{"formula": "hexagonal Nb2BSb", "sg": "P63/mmc, no. 194", "xc": "HSE06 hybrid DFT", "ΔEf [eV per atom]": -0.60}
{"formula": "rhombohedral MoAu4 intermetallic", "sg": "R-3m, no. 166", "xc": "BEEF-vdW", "ΔEf [eV per atom]": 0.15}
{"formula": "hexagonal ZrCuSn intermetallic", "sg": "P63mc, no. 186", "xc": "DFT-LDA", "remark": "doubtful: it includes the strain energy of another functional's geometry", "ΔEf [eV per atom]": -0.45}
{"formula": "PtAs2", "sg": "C2/c", "xc": "DFT (PBEsol)", "ΔEf [eV per atom]": -0.34, "experiment": "PtAs2 (Pa-3): formation enthalpy = -176 kJ/mol (give or take 0.051, at 298 K, from decomposition pressures by torsion effusion)"}
{"formula": "tetragonal YZnGa2Al4 intermetallic", "sg": "P4/mmm, no. 123", "xc": "DFT (PBEsol)", "ΔEf [eV per atom]": -0.20}
{"formula": "cubic Mn2CoIn intermetallic", "sg": "F-43m, no. 216", "xc": "r²SCAN+rVV10", "remark": "not the ground state", "ΔEf [eV per atom]": 0.01}
{"formula": "tetragonal GaNbO4 (gallium niobium oxide)", "sg": "I-4, no. 82", "xc": "BLYP", "ΔEf [eV per atom]": -2.40}
{"formula": "orthorhombic Ca2Zn4AlGa3 intermetallic", "sg": "C222, no. 21", "xc": "PET-OMAD-S (machine-learned potential)", "ΔEf [eV per atom]": -0.34}
{"formula": "trigonal ZrNiCuAl intermetallic", "sg": "P-3m1, no. 164", "xc": "r²SCAN-L", "ΔEf [eV per atom]": -0.50}
{"formula": "cubic Rh7In intermetallic", "sg": "Fm-3m, no. 225", "xc": "DFT (PBEsol)", "ΔEf [eV per atom]": -0.07}
{"formula": "tetragonal AlGa3P2N2", "sg": "I4/mmm, no. 139", "xc": "PET-OMAD-S (machine-learned potential)", "ΔEf [eV per atom]": 0.15}
{"formula": "tetragonal HfTi3Pd2 intermetallic", "sg": "P4mm, no. 99", "xc": "vdW-DF-cx", "remark": "doubtful: it includes the strain energy of another functional's geometry", "ΔEf [eV per atom]": -0.47}
{"formula": "orthorhombic NaLi5TePo2", "sg": "Imm2, no. 44", "xc": "DFT (PBEsol)", "ΔEf [eV per atom]": -0.87}
{"formula": "trigonal SrSnSO6", "sg": "P312, no. 149", "xc": "HSE06 hybrid DFT", "ΔEf [eV per atom]": -1.62}
{"formula": "AgCuCdSiSe4", "sg": "I-4", "xc": "r²SCAN+D3(BJ)-ATM", "ΔEf [eV per atom]": -0.44}
{"formula": "rhombohedral Cd4HgS4Se", "sg": "R3m, no. 160", "xc": "WC", "ΔEf [eV per atom]": -0.60}
{"formula": "trigonal BaTiAs2O8", "sg": "P-3m1, no. 164", "xc": "DFT (PBEsol)", "ΔEf [eV per atom]": -2.11}
{"formula": "monoclinic In4Al2NP5", "sg": "Pm, no. 6", "xc": "HSE06 hybrid DFT", "ΔEf [eV per atom]": -0.32}
{"formula": "Li3Ag3In2Al4Se12", "sg": "I-4", "xc": "MACE-MPA-0 (machine-learned potential)", "ΔEf [eV per atom]": -0.80}
{"formula": "Cd4SSeTe2", "sg": "P3m1", "xc": "HSE06 hybrid DFT", "ΔEf [eV per atom]": -0.65}
{"formula": "trigonal HfSn2S3Se3", "sg": "P3m1, no. 156", "xc": "HSE06+D3(BJ)", "ΔEf [eV per atom]": -0.91}
{"formula": "C2BrNO", "sg": "P-1", "xc": "r²SCAN+D3(BJ)", "ΔEf [eV per atom]": -0.03}
{"formula": "tetragonal LaPdGe2Si", "sg": "I4mm, no. 107", "xc": "AM05", "ΔEf [eV per atom]": -0.74}
{"formula": "tetragonal Ba2PtH4 (barium platinum hydride)", "sg": "I4/mmm, no. 139", "xc": "PET-OMat-S (machine-learned potential)", "ΔEf [eV per atom]": -0.59}